Computed values

sodium zinc sulfide (Na2ZnS2) (Ibam, no. 72) by HSE06 hybrid DFT -> theoretical Eg 3.6 eV
scheelite strontium tungstate (I41/a, no. 88) by fully quasi-harmonic phonons in HSE06 (with r²SCAN's k-mesh correction) -> directionally averaged coefficient of linear thermal expansion at room temperature from HSE06 within the full quasiharmonic approximation 15.0 10⁻⁶/K [experiment: linear thermal expansion coefficient 5.86 10⁻⁶/K (scheelite, in the basal plane, 303 K, X-ray powder diffraction)]
Hf-Cu-Al compound HfCuAl (Amm2, no. 38) by r2SCAN meta-GGA -> mean atomic volume 16 Å^3/atom
calcium rhodium antimonide (Ca2Rh2Sb) (C2/c, no. 15) by r²SCAN+rVV10 -> theoretical density 6.26 g/cm3, decomposition energy ΔEd (compound minus competing phases) 51 meV atom⁻¹, atomization energy per atom 4.51 eV atom⁻¹, DOS(EF) 0.25 per eV per atom
lead cobalt tin telluride (Pb3CoSn12Te16) (R3m, no. 160) by HSE06 hybrid DFT -> theoretical Eg 0.0 eV
scandium cobalt boride (Sc2Co21B6) (Fm-3m, no. 225) by r2SCAN meta-GGA -> largest site-resolved magnetic moment 2.14 μB, net magnetization 1.17 T, absolute DOS spin polarization at EF 58 %, FM stabilisation energy against the most favourable competing order 92 meV per magnetic atom
Sr3GeN3 (R-3) by evGW0 from r²SCAN -> evGW0 direct band gap 1.28 eV
lutetium gold oxide (LuAuO2) (R-3m, no. 166) by HSE06 hybrid DFT -> ΔHf -2.3 eV atom⁻¹
plutonium nickel silicide (PuNi2Si2) (I4/mmm, no. 139) by r²SCAN+rVV10 -> theoretical Eg 0.0 eV
Cu2CdSnTe3S (Cm, no. 8) by a search for surface states (r²SCAN+rVV10) (remark: a learned potential puts a cut that couldn't be used 0.14 J/m² lower; a narrow gap among heavy atoms, without spin-orbit coupling) -> theoretical intrusion of empty surface bands into the bulk gap 0.00 eV, theoretical extension of filled surface states into the gap from the valence band edge 0.00 eV, theoretical energy range of the band gap covered by surface states 0.00 eV
WC-type hafnium monosulfide by r2SCAN meta-GGA -> G-modulus 101 GPa, elastic modulus (E) 250 GPa
BaZn(BO3)F (P-6, no. 174) by HSE06 hybrid DFT -> theoretical Eg 5.5 eV [experiment: optical gap 5.56 eV (UV cut-off)]
CrB-type ThCo by r2SCAN meta-GGA -> mean atomic volume 20 Å^3/atom [experiment: volume 21.16 Å³/atom (diffraction)]
calcium magnesium zinc sulfide (CaMg15Zn16S32) (I-4m2, no. 119) by r²SCANh -> ΔHf -1.3 eV atom⁻¹
Cu-Al compound Cu6Al5 (Cmmm, no. 65) by r2SCAN meta-GGA -> incompressibility 124 GPa
copper zinc aluminum sulfide (CuZn2AlS4) (I-42m, no. 121) by B3LYP -> ΔHf -1.1 eV atom⁻¹
sodium gold antimonide (Na2AuSb) (Cmcm, no. 63) by r2SCAN meta-GGA -> magnetization M 0.0 Bohr magnetons per atom
indium monotelluride (P63/mmc, no. 194) by r²SCAN+rVV10 -> theoretical Eg 0.7 eV [experiment: InTe (P63/mmc): band gap 2.1 eV (film, 1 layer, scanning tunnelling spectroscopy)]
sodium magnesium phosphide (NaMg4P3) (R-3m, no. 166) by HSE06 hybrid DFT -> theoretical smallest direct band-gap energy Eg,dir 2.32 eV
mercury zinc sulfide (Hg2ZnS3) (Cc, no. 9) by r²SCAN+rVV10 -> G-modulus 19 GPa, elastic modulus (E) 52 GPa
lanthanum bismuth telluride (La3BiTe2) (Cmmm, no. 65) by r²SCAN+rVV10 -> mean atomic volume 35 Å^3/atom
Ag16Cu8TcP7Se32 (P1, no. 1) by r2SCAN meta-GGA -> incompressibility 42 GPa
Ge23O44(CO4) (C2) by r²SCANh -> magnetization M 0.0 Bohr magnetons per atom
Li4Fe3Ti3Nb2O16 (P1, no. 1) by HSE06 hybrid DFT -> theoretical Eg 1.6 eV
molybdenum silicide (Mo3Si4) (I4/mmm, no. 139), (001) surface, sites: 1 by RPA, on RPBE's structures -> sulfur adsorption energy in the random phase approximation -1.57 eV
Ti-Nb-Ir compound TiNbIr2 (P4/mmm, no. 123), (102) surface, slab: large by RPBE -> RPBE ΔE_ads(*O) -1.81 eV
Li3Mg5GeSb3 (R3m, no. 160) by r2SCAN meta-GGA -> G-modulus 33 GPa, elastic modulus (E) 78 GPa
Hf7WO16 (P1), (10-1) surface by r2SCAN meta-GGA (remark: may be polar) -> surface energy σ 1.4 J m-2
titanium tantalum tungsten carbide (Ti7Ta8WC16) (P-1, no. 2), (-311) surface by r2SCAN meta-GGA -> surface energy σ 1.7 J m-2
Sr2SiS4 (P21/m, no. 11) by r²SCAN+rVV10 -> separation between the STH level and the top of the valence band 1.83 eV, self-trapping energy for holes 0.559 eV
Ti4BN2 (P-1, no. 2) by r2SCAN meta-GGA -> incompressibility 216 GPa
lanthanum gallium selenide (LaGaSe2) (R-3m, no. 166) by DD-r²SCANH with spin-orbit coupling -> excess of the smallest direct bandgap over the fundamental bandgap at the DD-r2SCANH level 0.76 eV